How well do first-principles methods describe CaFe5O7 (Cmcm)?

Volume. Calculations give 10.74 Å³/atom with r2SCAN+U. Experiment gives 10.59 Å³/atom (diffraction).